Computed values

tetragonal YC₂ in I4/mmm, No. 139, at p = 6 GPa by r2SCAN meta-GGA -> lattice constant a 3.607 Å, lattice constant c 6.125 Å, density 4.706 g/cm³, mean distance to the nearest neighbour 1.666 Å, shortest distance from Y to its first shell of neighbours 2.417 Å, longest distance from Y to its first shell of neighbours 2.631 Å [observed: YC2 (I4/mmm) at ambient pressure: a = 3.664, c = 6.169 Å (diffraction), density 4.58 g/cm³ (X-ray density)]
ordered In₀.₂₅Al₀.₇₅As in P4̄3m, No. 215 by GFN1-xTB (tight binding) -> volume 22.6 Å³ per atom
TaTiC₂ in P4/mmm, No. 123 by DFT (PBEsol) -> elastic constant C13 113.8 GPa, elastic constant C33 704.9 GPa, elastic constant C44 199.1 GPa, Poisson's ratio (Hill average) 0.202, longitudinal speed of sound in a polycrystal 7.844 km/s, transverse speed of sound in a polycrystal 4.796 km/s
TiNiSi in F4̄3m, No. 216 by PET-OMat-S (machine-learned potential) -> shear modulus (Hill average) 90.33 GPa, Young's modulus (Hill average) 222.8 GPa, elastic constant C11 256.9 GPa, elastic constant C12 80.48 GPa, elastic constant C44 91.76 GPa, Poisson's ratio (Hill average) 0.233
V₃N in P6₃22, No. 182 by DFT (PBEsol) -> volume 11.2 Å³ per atom
ZnO in F-43m, +1.5% biaxial strain in the (001) plane by DFT (PBEsol) -> volume 11.8 Å³ per atom [observed: unstrained ZnO (P63mc): volume 11.90 Å³/atom (293 K, diffraction)]
W₃Ti₂ in I4/mmm, No. 139, same cell size and shape as W₃Mo₂ by DFT (PBE) -> density of states within about 0.2 eV of the Fermi level 1.140 states/eV per atom
TaSiC2 in P3m1 by DFT (PBEsol) -> formation energy 0.10 eV per atom